Simulation summary

crystal & symmetry & case & method & remark & result & observed \\
\hline
GaAl2B2N5 & R3m & uniaxial strain ∥ [0001]: -3.6% & GGA-PBE & - & lowest optical phonon at the zone centre (negative if imaginary) 112.0 cm⁻¹; mean electronic relative permittivity 4.980; long-wavelength refractive index (mean over directions) 2.232; birefringence (extraordinary less ordinary index) -0.086 & - \\
rutile (TiO2) & - & uniaxial strain ∥ [001]: -2% & GFN1-xTB (tight binding) & - & lowest optical phonon at the zone centre (negative if imaginary) -141.9 cm⁻¹ & - \\
Y2HfTiO7 & Cm & - & GGA-PBE & - & lowest optical phonon at the zone centre (negative if imaginary) 93.54 cm⁻¹; mean electronic relative permittivity 3.843; long-wavelength refractive index (mean over directions) 1.960 & - \\
wurtzite BN & - & biaxially strained by -0.75% in the (0001) plane & PBE+D3(BJ) & - & lowest optical phonon at the zone centre (negative if imaginary) 474.6 cm⁻¹; mean electronic relative permittivity 4.599 & unstrained BN (zincblende, F-43m): electronic permittivity = 4.5 \\
KNa2Cl3 & Immm & - & GGA-PBEsol & - & lowest optical phonon at the zone centre (negative if imaginary) 70.43 cm⁻¹ & - \\
ordered Sn0.2Si0.8C & P3m1 & - & GFN1-xTB (tight binding) & - & lowest optical phonon at the zone centre (negative if imaginary) 87.96 cm⁻¹ & - \\
PdCoPt3Ni3 & P-4m2 & - & SevenNet-l3i5 (machine-learned potential) & - & lowest optical phonon at the zone centre (negative if imaginary) 90.54 cm⁻¹ & - \\
Ti4MoC5 & R-3m & - & GFN1-xTB (tight binding) & - & lowest optical phonon at the zone centre (negative if imaginary) 89.42 cm⁻¹ & - \\
sulvanite Cu3NbS4 & P-43m & uniaxial strain ∥ [001]: +2% & r²SCAN & - & lowest optical phonon at the zone centre (negative if imaginary) 73.31 cm⁻¹ & - \\
vacancy-ordered double perovskite Rb2TeCl6 & Fm-3m & -3.6% biaxial strain in the (001) plane & GGA-PBE & - & lowest optical phonon at the zone centre (negative if imaginary) -30.73 cm⁻¹; mean electronic relative permittivity 3.224; long-wavelength refractive index (mean over directions) 1.796; birefringence (extraordinary less ordinary index) -0.007 & unstrained Rb2TeCl6 (Fm-3m): refractive index = 1.867 (powder, at 589 nm, grain immersion in white light) \\
PdNi2 & P-3m1 & - & r²SCAN & - & lowest optical phonon at the zone centre (negative if imaginary) 92.79 cm⁻¹ & - \\
1T-HfSe2 & P-3m1 & biaxially strained by +1.5% in the (0001) plane & rev-vdW-DF2 & - & lowest optical phonon at the zone centre (negative if imaginary) 93.39 cm⁻¹ & - \\
KBr & - & ultrathin sheet & PET-MAD-S 1.6 (machine-learned potential) & - & lowest optical phonon at the zone centre (negative if imaginary) 34.02 cm⁻¹ & - \\
Sb2SeTe2 & - & ultrathin sheet, -3% equibiaxial in-plane strain & PET-OMat-S (machine-learned potential) & - & lowest optical phonon at the zone centre (negative if imaginary) 46.90 cm⁻¹ & - \\
Sr2CaMoO6 & I4/m & - & GGA-PBEsol & - & lowest optical phonon at the zone centre (negative if imaginary) -84.62 cm⁻¹; mean electronic relative permittivity 4.813; long-wavelength refractive index (mean over directions) 2.194; birefringence (extraordinary less ordinary index) 0.008 & - \\
Ba2AgSb & Fm-3m & - & r²SCAN & - & lowest optical phonon at the zone centre (negative if imaginary) 58.19 cm⁻¹ & - \\
K4SbTaO6 & P3 & - & r²SCAN & - & lowest optical phonon at the zone centre (negative if imaginary) 60.68 cm⁻¹ & - \\
PtCuAl3 & P3m1 & +1% biaxial strain in the (0001) plane & EAM (force field) & - & lowest optical phonon at the zone centre (negative if imaginary) 57.01 cm⁻¹ & - \\
MoPAs & Cmc2_1 & - & PET-OMAD-S (machine-learned potential) & - & lowest optical phonon at the zone centre (negative if imaginary) 137.2 cm⁻¹ & - \\
AlH3 & R-3c & -2.4% equibiaxial strain in (0001), other strain components zero & r²SCAN & - & lowest optical phonon at the zone centre (negative if imaginary) 327.3 cm⁻¹ & - \\
Ge3N4 & I-43d & - & GGA-PBEsol & - & lowest optical phonon at the zone centre (negative if imaginary) 143.5 cm⁻¹; mean electronic relative permittivity 5.819 & - \\
ordered AlAs0.75P0.25 & P-43m & - & GGA-PBEsol & - & lowest optical phonon at the zone centre (negative if imaginary) 91.41 cm⁻¹ & - \\
ordered YSc0.5Al0.5N2 & Cm & - & GGA-PBEsol & - & lowest optical phonon at the zone centre (negative if imaginary) 137.8 cm⁻¹ & - \\
Hf2Ag & I4/mmm & +1.5% biaxial strain in the (001) plane & CHGNet 0.3.0 (machine-learned potential) & doubtful: it relaxed to a cell whose proportions differ from the given one's by over 8% & lowest optical phonon at the zone centre (negative if imaginary) 61.42 cm⁻¹ & - \\
ordered Ta0.5Nb0.5P & Imm2 & - & SevenNet-l3i5 (machine-learned potential) & - & lowest optical phonon at the zone centre (negative if imaginary) 128.8 cm⁻¹ & - \\
ordered W0.5Mo0.5Se2 & P-6m2 & +3.6% equibiaxial strain in (0001), other strain components zero & GFN1-xTB (tight binding) & - & lowest optical phonon at the zone centre (negative if imaginary) 14.53 cm⁻¹ & - \\
NaAlSSe & R3m & in the AgAlSSe lattice & revPBE+D3(BJ) & - & lowest optical phonon at the zone centre (negative if imaginary) 10.77 cm⁻¹ & - \\
O1-NiO2 & P-3m1 & biaxially strained by -1.5% in the (0001) plane & LDA & - & lowest optical phonon at the zone centre (negative if imaginary) 516.3 cm⁻¹ & - \\
BaPTe3 & P2_1/c & - & MACE-MPA-0 (machine-learned potential) & - & lowest optical phonon at the zone centre (negative if imaginary) 30.03 cm⁻¹ & - \\
SrBr2 & P42/mnm & on the lattice of CaBr2 & AM05 & - & lowest optical phonon at the zone centre (negative if imaginary) -42.22 cm⁻¹ & - \\
ordered Mg0.4Zn0.6O & Cm & - & SevenNet-l3i5 (machine-learned potential) & - & lowest optical phonon at the zone centre (negative if imaginary) 106.7 cm⁻¹ & - \\
ScGaSi2O7 & C2 & - & SevenNet-l3i5 (machine-learned potential) & - & lowest optical phonon at the zone centre (negative if imaginary) 141.8 cm⁻¹ & - \\